At the SCAN level, a (10-10) thin film of cadmium telluride (about 12 Å thick, with selenium in place of the outermost tellurium) shows a calculated lowest direct bandgap of 1.346 eV.
According to HSE06@PBE, the (10-10) surface plane of 4H-zinc selenide (thickness t = 10.3 Å) has a calculated lowest direct bandgap of 2.414 eV. In experiments on bulk ZnSe (F-43m), the band gap is 2.71 eV (298 K).
According to HSE06, the (11-20) surface plane of Ge4SiSn (No. 156) (hydrogen-terminated film, 8.3 Å thick) has a calculated lowest direct bandgap of 1.810 eV.
According to PBEsol, the (11-20) surface of BaSrF4 (R-3m) (4.3 Å film) (remark: doubtful) has a calculated lowest direct bandgap of 6.754 eV.
At the HSE06@PBE level, a sheet of InS (P63/mmc) (3 layers) shows a calculated lowest direct bandgap of 1.944 eV. When bulk InS (Pnnm) is measured, the smallest direct gap is 2.44 eV (single crystal, 300 K, optical measurements).
At the PBE0 level, Al2CTe (R3m) shows a calculated lowest direct bandgap of 1.721 eV.
According to HSE06@PBE, the (110) surface of zircon-type LuPO4 (I41/amd) (4.8 Å film) has a calculated lowest direct bandgap of 6.103 eV. As measured, bulk LuPO4 (I41/amd) has a band gap of 8.3 eV.
At the PBE0@PBE level, the (1 0 0) surface plane of GeSi (No. 119) (hydrogen-terminated film, 3.9 Å thick) shows a calculated lowest direct bandgap of 3.461 eV.
At the PBE level, the (11-20) surface plane of hexagonal lanthanum oxide (No. 164) (thickness t = 3.9 Å) shows a calculated lowest direct bandgap of 3.034 eV. Experimentally, La2O3 (C-form, Ia-3) has an optical gap of 5.6 eV (film, onset of strong absorption, UV absorption edge).
At the r2SCAN+D3(BJ) level, the (010) surface of M'-YTaO4 (P2/c) (11.1 Å film) shows a calculated lowest direct bandgap of 4.819 eV. When bulk YTaO4 (C2/c) is measured, the optical gap is 5.0 eV (single crystal, absorption edge from Tauc plots of polarized transmittance).
According to HSE06@PBE, the (100) surface of Ga2AlP3 (I-4m2) (7.7 Å film) has a calculated lowest direct bandgap of 2.576 eV.
At the PBE level, the (10-10) surface of Cs2ClBr (R-3m) (7.4 Å film) shows a calculated lowest direct bandgap of 3.624 eV.
According to HSE06, Hf2S8SnTi (No. 10) has a calculated lowest direct bandgap of 1.365 eV.
At the PBE+D3(BJ) level, a 2D sheet of BiSbTe3 (No. 8) (2L) shows a calculated lowest direct bandgap of 0.507 eV.
According to HSE06@PBE, Bi2Sb2Se3Te3 (Cm) has a calculated lowest direct bandgap of 0.255 eV.
At the PBEsol level, the (0 0 1) surface plane of hafnium germanate (No. 88) (thickness t = 7.8 Å) shows a calculated lowest direct bandgap of 3.903 eV.
According to LDA, a 2D sheet of I2LaO2Y (No. 74) (2L) has a calculated lowest direct bandgap of 3.467 eV.
At the HSE06@PBE level, the (11-20) surface plane of AlGaInN3 (No. 156) (thickness t = 6.6 Å) shows a calculated lowest direct bandgap of 2.154 eV.
At the LDA level, silver sulfide (No. 63) shows a calculated lowest direct bandgap of 0.885 eV. When Ag2S (P21/c) is measured, the band gap is 1.1 eV.
At the PBE+D3(BJ) level, the (0 1 0) surface plane of Mg5O6Zn (No. 65) (thickness t = 12.7 Å) shows a calculated lowest direct bandgap of 3.560 eV.
According to HSE06@PBE, 3R-molybdenum diselenide has a calculated lowest direct bandgap of 2.025 eV. In experiments on MoSe2 (2H, P63/mmc), the smallest direct gap is 1.69 eV (single crystal, 77 K, A exciton series limit, E perpendicular to c, exciton absorption series).
At the AM05 level, a (110) film of MoCoSi (about 8 Å thick (on the ordered crystal's own axes)) (remark: doubtful: the gap is so narrow that the bands may be crossed or inverted) shows a calculated lowest direct bandgap of 0.263 eV.
At the PBEsol+D3 level, a 2D sheet of I4PbSn (No. 10) (number of layers: 1) shows a calculated lowest direct bandgap of 2.514 eV.
According to r²SCAN, MgO2Zn (No. 65) has a calculated lowest direct bandgap of 2.602 eV. When MgO2Zn (alloy, P63mc) is measured, the band gap is 4.5 eV (film).